NaInSn$_3$Ge$_2$ (sodium indium tin germanide) (C2) / r²SCAN / shear modulus 24 GPa / Young's modulus 60 GPa
MgRh$_2$Se$_4$ (magnesium rhodium selenide) (Fd-3m) / r2SCAN+rVV10 / shear modulus 31 GPa / Young's modulus 82 GPa
Ti2WO6 (P-31m) / r2SCAN+U / shear modulus 117 GPa / Young's modulus 301 GPa
Sc$_{23}$VO$_{32}$ (scandium vanadium oxide) (P4/mmm) / r²SCAN / shear modulus 121 GPa / Young's modulus 300 GPa
VRuB$_4$ (vanadium ruthenium boride) (Pmmn) / r²SCAN / shear modulus 237 GPa / Young's modulus 555 GPa
Zr$_2$Nb$_3$C$_4$O (R-3m) / GGA-PBEsol / shear modulus 167 GPa / Young's modulus 415 GPa
Be10O7N2 (R3m) / r²SCAN / shear modulus 170 GPa / Young's modulus 407 GPa
CrO2 (P-31m) / r2SCAN+U / shear modulus 120 GPa / Young's modulus 304 GPa
TaSi$_2$P$_4$ (P6$_3$/mmc) / r2SCAN+D4 / shear modulus 37 GPa / Young's modulus 90 GPa
SrAgCuSiTe$_4$ (P3$_1$) / r²SCAN / shear modulus 15 GPa / Young's modulus 40 GPa
Lu2Sc4SiS5 (C2/m) / r²SCAN / shear modulus 62 GPa / Young's modulus 153 GPa
GaRuO$_4$ (gallium ruthenium oxide) (P2$_1$/c) / r²SCAN / shear modulus 97 GPa / Young's modulus 256 GPa
ordered LiIn$_{0.5}$Al$_{0.5}$ (Pmma) / r²SCAN / shear modulus 34 GPa / Young's modulus 82 GPa
YZrTaN$_4$ (yttrium zirconium tantalum nitride) (Pnma) / GGA-PBEsol / shear modulus 67 GPa / Young's modulus 176 GPa
HgTe (mercury telluride) (Pa-3) / r2SCAN+rVV10 / shear modulus 15 GPa / Young's modulus 40 GPa [measured: HgTe (F-43m): shear modulus = 14.7 GPa, Young's modulus = 39.4 GPa (290 K, Hill average from single-crystal stiffnesses)]
intermetallic NbMo$_2$Al (P4$_2$/mmc) / r²SCAN / shear modulus 111 GPa / Young's modulus 285 GPa
Co$_3$Ga$_3$O$_8$ (cobalt gallium oxide) (R-3m) / r²SCAN / shear modulus 82 GPa / Young's modulus 216 GPa
Ba$_3$TiRuO$_6$ (barium titanium ruthenium oxide) (R-3c) / GGA-PBEsol / shear modulus 54 GPa / Young's modulus 142 GPa
ZrW$_2$O$_8$ (zirconium tungsten oxide) (P-31c) / r²SCAN / shear modulus 16 GPa / Young's modulus 39 GPa
intermetallic YGa$_2$Al$_2$ (I4/mmm) / r²SCAN / shear modulus 21 GPa / Young's modulus 58 GPa
MgWSiO$_6$ (P312) / r²SCAN / shear modulus 177 GPa / Young's modulus 433 GPa
KSbSeS (P1) / r2SCAN+rVV10 / shear modulus 9.1 GPa / Young's modulus 23.1 GPa
Rb2CuPd2S4 (Fmmm) / r2SCAN+rVV10 / shear modulus 10 GPa / Young's modulus 26 GPa
K$_4$Cu$_6$O$_5$ (potassium copper oxide) (P-62c) / r2SCAN+U / shear modulus 12 GPa / Young's modulus 31 GPa
Y5As3 (P63/mcm) / r²SCAN / shear modulus 48 GPa / Young's modulus 120 GPa
BaCu$_{30}$O$_{16}$ (barium copper oxide) (C222) / r2SCAN+U / shear modulus 7 GPa / Young's modulus 19 GPa
Ti$_6$Si$_2$N (P-62m) / GGA-PBEsol / shear modulus 107 GPa / Young's modulus 266 GPa
Ti$_4$Si$_2$N$_7$ (P-3m1) / GGA-PBEsol / shear modulus 96 GPa / Young's modulus 225 GPa
intermetallic CaPtBi (F-43m) / r²SCAN / shear modulus 28 GPa / Young's modulus 74 GPa
IrV$_2$O$_6$ (iridium vanadium oxide) (P2$_1$/c) / r²SCAN / shear modulus 95 GPa / Young's modulus 248 GPa
Cu$_2$CdO$_4$ (copper cadmium oxide) (P2/c) / r2SCAN+U / shear modulus 28 GPa / Young's modulus 74 GPa
ordered Mg$_{0.5}$Cd$_{0.5}$Sb (P2$_1$2$_1$2$_1$) / r2SCAN+rVV10 / shear modulus 21 GPa / Young's modulus 54 GPa